| formula | symmetry | system | functional | remark | highest-frequency Γ mode without LO–TO splitting [cm-1] | experiment |
|---|---|---|---|---|---|---|
| SiGe | Fmmm | - | PET-MAD-S 1.6 (machine-learned potential) | without LO-TO splitting | 493 | Si0.5Ge0.5 (diamond-type random alloy, Fd-3m): highest zone-centre phonon = 490 cm⁻¹ (film, 300 K, Raman scattering) |
| GeO6SnZn2 | R3, No. 146 | - | rigid-ion Morse (force field) | without LO-TO splitting | 809 | - |
| MgO2Zn | P-4m2, No. 115 | - | DFT (LDA) | without LO-TO splitting | 560 | - |
| Cu2In3Sn | Amm2, No. 38 | - | PET-OMat-S (machine-learned potential) | without LO-TO splitting | 166 | - |
| BaInO6SrTa | F-43m, No. 216 | - | SevenNet-l3i5 (machine-learned potential) | without LO-TO splitting | 813 | - |
| Ba2H3NO6 | P-62m, No. 189 | uniaxial strain ∥ [0001]: +1% | DFT-PBEsol | without LO-TO splitting | 3667 | - |
| wurtzite InP | P63mc, No. 186 | - | DFT-PBEsol | without LO-TO splitting | 326 | InP (zinc blende, F-43m): highest zone-centre phonon = 302 cm⁻¹ (confocal micro-Raman) |
| cubic HfO2 | Fm-3m | - | PET-MAD-S 1.6 (machine-learned potential) | without LO-TO splitting | 599 | HfO2 (monoclinic, P21/c): highest zone-centre phonon = 774 cm⁻¹ (highest Raman-active mode, Raman spectroscopy) |
| Na6Cl5Br | Cmmm | - | DFT-PBE | without LO-TO splitting | 191 | - |
| hexagonal SZn | - | - | DFT-PBEsol | without LO-TO splitting | 337 | SZn (F-43m): highest zone-centre phonon = 276.9 cm⁻¹ (inelastic neutron scattering at room temperature) |
| CuH12N2O6Si | P-1, No. 2 | - | SevenNet-0+D3(BJ) (machine-learned potential) | without LO-TO splitting | 3438 | - |
| vacancy-ordered double perovskite Br6Cs2Sn | - | - | PET-OMat-S (machine-learned potential) | without LO-TO splitting | 196 | highest zone-centre phonon = 222 cm⁻¹ (298 K, nu3 (t1u) mode) |
| AuIn2Sb3 | P-3m1, No. 164 | - | SevenNet-l3i5 (machine-learned potential) | without LO-TO splitting | 104 | - |
| BLiSe2 | R3m, No. 160 | - | MACE-MPA-0 (machine-learned potential) | without LO-TO splitting | 664 | - |
| BaSrZr2O6 | Fm-3m | - | optB88-vdW | without LO-TO splitting | 812 | - |
| AsSe3Tl3 | R3m, No. 160 | biaxial ε∥ = -1%, (10-10) plane | DFT-PBE | without LO-TO splitting | 231 | - |
| CCl2P2Sr2 | C2/m, No. 12 | biaxial ε∥ = -3%, (001) plane | DFT-PBE | without LO-TO splitting | 1288 | - |
| Cl4MgZn | C2/m, No. 12 | biaxial ε∥ = -0.8%, (100) plane | MACE-MPA-0+D3(BJ) (machine-learned potential) | without LO-TO splitting | 314 | - |
| AlGaSb2 | R3m, No. 160 | under +1.12% shear between [1-100] and [11-20] | DFT-PBEsol | without LO-TO splitting | 316 | - |
| GeMg2O6Sn | R3, No. 146 | - | MACE-MPA-0 (machine-learned potential) | without LO-TO splitting | 634 | - |
| FeNi | Pm-3m | - | DFT-PBE | without LO-TO splitting | 203 | - |
| HfSiC2 | P3m1 | - | MACE-MPA-0 (machine-learned potential) | without LO-TO splitting | 720 | - |
| Ag4Br3Cl | Pm-3m, No. 221 | - | GFN1-xTB (tight binding) | without LO-TO splitting | 134 | - |
| AlAs4Ga3 | Pmm2, No. 25 | biaxial ε∥ = -2%, (100) plane | GFN1-xTB (tight binding) | without LO-TO splitting | 342 | - |
| As3Ga4In2N3 | P3m1, No. 156 | - | PET-OMat-S (machine-learned potential) | without LO-TO splitting | 622 | - |
| B1 CSi | - | - | DFT-PBEsol | without LO-TO splitting | 444 | CSi (3-layer polytype, F-43m): highest zone-centre phonon = 795 cm⁻¹ (Raman) |
| wurtzite MgO | P63mc | -0.8% uniaxial strain along [1-100] | rigid-ion Morse (force field) | without LO-TO splitting | 613 | unstrained MgO (rocksalt, Fm-3m): highest zone-centre phonon = 396 cm⁻¹ (single crystal, 300 K, infrared spectroscopic ellipsometry) |
| As2Sb2SeTe5 | R3m | - | SevenNet-0+D3(BJ) (machine-learned potential) | without LO-TO splitting | 189 | - |
| C2GeSi | P-4m2, No. 115 | - | MACE-MPA-0 (machine-learned potential) | without LO-TO splitting | 733 | - |
| B1 OSr | - | pressurized to 20 GPa | rigid-ion Morse (force field) | without LO-TO splitting | 425 | OSr (Fm-3m) at ambient pressure: highest zone-centre phonon = 224.2 cm⁻¹ (TO mode) |
| Mo2TaW2 | Cm, No. 8 | - | PET-MAD-S 1.6 (machine-learned potential) | without LO-TO splitting | 228 | - |
| O5SnW | Amm2, No. 38 | - | PET-OMat-S (machine-learned potential) | without LO-TO splitting | 862 | - |